DFT results

Crystal	Space group	System	Method	Remark	Result	experiment
ytterbium tetraboride	P4/mbm	(001)-oriented surface	r²SCAN+rVV10	-	work function φ 3.33 eV	-
SrCaGe	Pnma	-	a fit to the RPA's screening (on r²SCAN's bands)	-	range-separation parameter μ 1.14 Å⁻¹	-
Pd4Au3Bi	I4/mmm	-	DFT (r2SCAN)	-	formation enthalpy -0.16 eV per atom	-
scandium monobromide	R-3m	-	r²SCAN+D4	-	ρ_calc 3.98 g/cm³; decomposition energy (negative if stable) 30 meV atom⁻¹; DOS at E_F 0.56 per eV per atom	-
Sr5Sn2Bi	I4/mcm	-	DFT (r2SCAN)	the magnetic order is undecided	magnetization M 0.12 μ_B/atom	-
Cu23SnO24	P-1	-	r²SCAN+U	-	formation enthalpy -0.82 eV per atom	-
Ba5Bi3	P6_3/mcm	-	DFT (r2SCAN)	the magnetic order is undecided	magnetization M 0.12 μ_B/atom	-
ZrTi2N	P6_3/mmc	(10-10)-oriented surface	DFT (r2SCAN)	-	surface energy σ 1.91 J m⁻²	-
In7AlP8	F-43m	(331) surface	DFT (r2SCAN)	may be polar	surface energy σ 0.93 J m⁻²	-
Y4Ge5Si2	C222_1	-	DFT (r2SCAN)	-	volume per atom 20.8 Å³/atom	-
Y5Tl3	P63/mcm	-	DFT (r2SCAN)	-	magnetization M 0.00 μ_B/atom	-
Rb2Sr(SeO3)2	R-3m	-	r²SCAN+rVV10	-	ρ_calc 4.21 g/cm³; decomposition energy (negative if stable) 11 meV atom⁻¹; crystal binding energy relative to isolated atoms 4.21 eV per atom	-
Ba7Cu24ZnO32	Fmm2	-	DFT (PBEsol)	-	ρ_calc 5.52 g/cm³; decomposition energy (negative if stable) 61 meV atom⁻¹; DOS at E_F 0.14 per eV per atom	-
RbGe3As3	Pnma	(001) surface	band alignment in G0W0 (on r²SCAN's bands)	-	G₀W₀ ionisation potential (IP) 3.22 eV; electron affinity χ of the lowest-energy surface from G_0W_0 1.86 eV	-
RbInO2	R-3m	-	hybrid DFT (HSE06)	-	calculated E_gap 3.71 eV	-
chalcopyrite lithium indium sulfide	I-42d	-	DFT (r2SCAN)	-	volume per atom 22.8 Å³/atom	LiInS2 (Pna21): volume = 22.43 Å³/atom (diffraction)